PBE0@PBE run on ordered WS1.5Se0.5 in P3m1, No. 156 finished: calculated smallest direct gap = 2.644 eV
mBJ run on O2SZn3 in Imm2, No. 44 finished: calculated smallest direct gap = 2.318 eV
GW (G₀W₀@PBEsol) run on ordered Mg0.5Zn0.5WO4 in P2, No. 3, biaxially strained by +3% in the (001) plane finished: calculated smallest direct gap = 4.721 eV
PBEsol run on C2SiTi in Cm, No. 8, at the lattice parameters of HfSiC2 finished: calculated smallest direct gap = 0.855 eV
SCAN run on K2TaNbO6 in Fm-3m, -2.4% biaxial strain in the (001) plane finished: calculated smallest direct gap = 2.190 eV
HSE06@PBE run on HgBe7Te8 in Pm finished: calculated smallest direct gap = 2.014 eV
r2SCAN run on lithium sodium sulfate in P63, No. 173 finished: calculated smallest direct gap = 5.577 eV
PBE0@PBE run on Ga4SeS3 in P3m1, -2.4% biaxial strain in the (0001) plane, other dimensions held finished: calculated smallest direct gap = 3.523 eV
LDA run on ordered Zr0.5Ti0.5O2 in I41/a, No. 88 finished: calculated smallest direct gap = 3.229 eV [experiment: Zr0.5Ti0.5O2 (alloy, Pbcn): band gap 3.65 eV (diffuse reflectance at room temperature)]
HSE06 run on AlLaO6PbTi in P42/mmc, No. 131, -3% biaxial strain in (001), no Poisson relaxation finished: calculated smallest direct gap = 3.452 eV
PBE0@PBE run on Al2Se3 in Cc finished: calculated smallest direct gap = 3.577 eV [experiment: band gap 3.1 eV (α, monoclinic)]
HSE06@PBE run on Al2B3Sb5 in C2, No. 5 finished: calculated smallest direct gap = 1.855 eV
HSE06@PBE run on lithium aluminum hydride in P-43m, No. 215, biaxially strained by +0.75% in the (110) plane finished: calculated smallest direct gap = 6.502 eV
HSE06 run on K2O6SbTa in Fm-3m, No. 225 finished: calculated smallest direct gap = 4.309 eV
SCAN run on AlAs2O6Sc in R3, No. 146, pressurized to 7.5 GPa finished: calculated smallest direct gap = 4.467 eV
PBE0@PBE run on TaN in I41md finished: calculated smallest direct gap = 1.968 eV
HSEsol run on InSbSe3 in R3m, No. 160, biaxially strained by -0.75% in the (0001) plane finished: calculated smallest direct gap = 0.893 eV [experiment: unstrained InSbSe3 (Pnma): band gap 0.92 eV (optical measurement)]
revPBE run on ScGaAl2O6 in R3 finished: calculated smallest direct gap = 4.332 eV
LAK run on lead tin hafnium oxide PbSnHf2O6 in P4/mmm, No. 123 finished: calculated smallest direct gap = 2.676 eV
HSE06@PBE run on MgCdZn4O6 in P2/m, -1.6% biaxial strain in the (001) plane finished: calculated smallest direct gap = 2.791 eV
mBJ run on LuInScAlO6 in R3 finished: calculated smallest direct gap = 5.415 eV
HSE06@PBE run on lanthanum lutetium aluminum oxide LaLuAl2O6 in I-42m, No. 121, uniaxial strain ∥ [001]: +3.6%, transverse dimensions constant finished: calculated smallest direct gap = 5.340 eV
r2SCAN run on CN2Sr6Te in P4/mmm, No. 123 finished: calculated smallest direct gap = 0.373 eV
HSE06 run on HfSe2, sheet, on the lattice of HfS2 finished: calculated smallest direct gap = 2.078 eV
PBEsol run on ordered Sr0.5Ca0.5TiO3 in Cmcm, No. 63, -2.25% biaxial strain in (010), no Poisson relaxation finished: calculated smallest direct gap = 2.268 eV
PBE run on Mg2AsBr in R3m, at 2 GPa finished: calculated smallest direct gap = 0.169 eV
rSCAN run on ordered K0.5Li0.5NbO3 in R32, No. 155 finished: calculated smallest direct gap = 2.379 eV
HSE06@PBE run on Ge2InS5Sb, sheet, ε_biax = +3.6% in plane finished: calculated smallest direct gap = 1.207 eV
LDA run on ordered AlAs0.75Sb0.25 in Cm, No. 8, biaxially strained by +1.5% in the (010) plane finished: calculated smallest direct gap = 0.984 eV
HSE06@PBE run on rock-salt calcium telluride, -2% strain applied along the [001] axis finished: calculated smallest direct gap = 3.474 eV
HSE06@PBE run on Ge2SeTe in Cm, +1.5% uniaxial strain along [010] finished: calculated smallest direct gap = 0.944 eV
HSE06 run on AsLaLi3P in P3m1, No. 156 finished: calculated smallest direct gap = 1.363 eV